trigonal Ti(SeO₃)₂ [#147] | r²SCAN+rVV10 | volume 13.9 Å³ per atom; vs measured: Ti(SeO3)2 (P21/c): volume = 13.75 Å³/atom (diffraction)
orthorhombic Ra₂SiS₄ [#62] | r²SCANh | formation energy -1.86 eV per atom
trigonal K₃Sn₂HO₃ [#164] | vdW-DF3-opt2 | formation energy -1.22 eV per atom
rhombohedral Cs₃Cr₄O₁₂ [#146] | r²SCAN+rVV10 | density 4.14 g/cm³ | energy above competing phases 92 meV/atom | cohesive energy 4.76 eV/atom